DFT results

PBE run on YTi2S4I (No. 123) finished: volume = 26 Å³ per atom
PBE run on FeCoSn2 (No. 191), +1.2% biaxial strain in the (0001) plane finished: net magnetic moment = 0.5 μB per atom
PBEsol run on Rb2SeCl3I3 (No. 160) finished: density = 3.880 g/cm³, mean distance to the nearest neighbour = 2.809 Å, lattice constant a = 7.742 Å, lattice constant c = 18.23 Å, mean distance from the Se site to its 3 nearest neighbours = 2.447 Å
PBEsol run on ZrS2 (I-42d) finished: bulk modulus = 8 GPa [experiment: ZrS2 (P-3m1): bulk modulus = 32.7 GPa (powder, synchrotron XRD without pressure medium)]